half-Heusler TiPtSn [F-43m]
functional: r2SCANh
lattice constant a: 6.170 Å
measured: a = 6.16 Å (diffraction)

Bi2ZnB2O7 [Pba2]
functional: r2SCAN0
volume: 12 Å³/atom
measured: volume 12.13 Å³/atom (293 K, diffraction)

β-NaBH4 [P42/nmc]
functional: DFT-LDA
formation energy: -0.4 eV/atom
measured: NaBH4 (Fm-3m): formation enthalpy -43.82 kcal/mol (298 K)

tetragonal Li2PbGeS4 [I-42m]
functional: GGA-PBEsol
lattice constant a: 6.497 Å
lattice constant c: 7.678 Å
measured: a = 6.522, c = 7.76 Å

cubic HoRh [Pm-3m]
functional: GGA-PBEsol
lattice constant a: 3.356 Å
measured: a = 3.377 Å (diffraction)

skutterudite RhSb3
functional: r2SCAN+rVV10, corrected for spin-orbit coupling
formation energy: -0.4 eV/atom
measured: formation enthalpy -140 kJ/mol (give or take 0.022, by direct synthesis calorimetry)

KSb [P21/c]
functional: DFT-LDA
lattice constant a: 6.986 Å
lattice constant b: 6.807 Å
lattice constant c: 13.043 Å
cell angle β: 115.11 degrees
measured: a = 7.156, b = 6.917, c = 13.355 Å (diffraction, on the paper's own axes)

cubic Hf3N4
functional: r2SCAN meta-GGA
volume: 11 Å³/atom
measured: volume 10.75 Å³/atom (diffraction)